DFT results

| compound | symmetry | case | observed | functional | V/N [Å^3/atom] |
|---|---|---|---|---|---|
| niobium carbide Nb5C6 | P63/mcm | - | - | PET-OMat-S (machine-learned potential) | 12 |
| germanium-I | - | under an applied pressure of 8 GPa | Ge (Fd-3m) at ambient pressure: volume 22.64 Å³/atom (298 K, diffraction) | GFN1-xTB (tight binding) | 22 |
| NiAs-type BaO | P63/mmc | -0.8% uniaxial strain along [1-100] | - | vdW-DF | 22 |
| zinc-blende CuCl | F-43m | -2% uniaxial strain along [001] | unstrained CuCl (F-43m): volume 19.90 Å³/atom (diffraction) | GFN1-xTB (tight binding) | 21 |
| indium metal (In) | C2/m | - | In (I4/mmm): volume 25.49 Å³/atom (diffraction) | GGA-PBEsol | 26 |
| lutetium palladium silicide LuPd2Si2 | I4/mmm | - | - | MACE-MPA-0 (machine-learned potential) | 17 |
| ordered In0.5Al0.5P | P-4m2 | +1% [001] uniaxial strain | - | GGA-PBEsol | 23 |
| tetraindium tritelluride (In4Te3) | R-3m | - | In4Te3 (Pnnm): volume 31.62 Å³/atom (diffraction) | PBE+D3(BJ) | 30 |
| niobium monohydride (NbH) | I4/mmm | (001) biaxial strain, ε = -1.5% | - | GGA-PBEsol | 10 |
| Pd7Ga3 | C2/m | - | - | r²SCAN | 15 |
| ordered In0.25Ga0.75As | Cm | - | - | rSCAN | 24 |
| SrPbSbI | R3m | - | - | rev-vdW-DF2 | 38 |
| PbGeCO | P3m1 | - | - | optB88-vdW | 17 |
| GaAlNAs | Pmm2 | (001) biaxial strain, ε = +2.25% | - | PET-OMat-S (machine-learned potential) | 17 |
| CsCl-type rhodium aluminide | - | under an applied pressure of 10 GPa | - | rSCAN | 13 |
| TaSi2CGe2 | P3m1 | - | - | r²SCAN | 17 |
| chalcopyrite CGSe | - | -0.5% [001] uniaxial strain | unstrained CuGaSe2 (I-42d): volume 21.76 Å³/atom (293 K, diffraction) | PBEsol+D3(BJ) | 21 |
| hafnium rhenium sulfide Hf3ReS8 | Pmm2 | - | - | PBE+D3(BJ) | 20 |
| zirconium(IV) silicate (ZrSiO4) | P4/nbm | - | ZrSiO4 (I41/amd): volume 10.91 Å³/atom (diffraction) | rigid-ion Morse (force field) | 10 |
| CuIn2Se3Br | P1 | +1% [100] uniaxial strain | - | MACE-MPA-0 (machine-learned potential) | 29 |
| In2GaP2As | Imm2 | - | - | GGA-PBEsol | 24 |
| lacunar spinel Mo4AlS8 | F-43m | under an applied pressure of 1.5 GPa | Mo4AlS8 (F-43m) at ambient pressure: volume 17.65 Å³/atom (diffraction) | r²SCAN | 18 |
| Ba2ZrPbO6 | I4/m | - | - | r²SCAN | 15 |
| BC8 elemental tin | - | +1% [001] uniaxial strain | unstrained Sn (I41/amd): volume 27.06 Å³/atom (298 K, diffraction) | GGA-PBEsol | 32 |
| SnSiO4 | P-3m1 | - | - | r²SCAN | 22 |
| ordered AlAs0.875Sb0.125 | Pm | - | - | GFN1-xTB (tight binding) | 22 |
| ordered Ge0.1Si0.9 | R3m | (0001) biaxial strain, ε = -3% | - | LDA | 19 |
| MgY4ScOs2 | R-3m | - | - | GGA-PBE | 22 |
| silver sulfide AgS | C2/c | - | - | SevenNet-l3i5 (machine-learned potential) | 21 |
| Nb2Ta2CN3 | Cmmm | - | - | PET-MAD-S 1.6 (machine-learned potential) | 11 |
| YRh3C | Pm-3m | +1.5% uniaxial strain along [111] | - | r2SCAN+D3(BJ) | 14 |
| Pt3Pd3GeSi2 | Amm2 | - | - | GGA-PBEsol | 14 |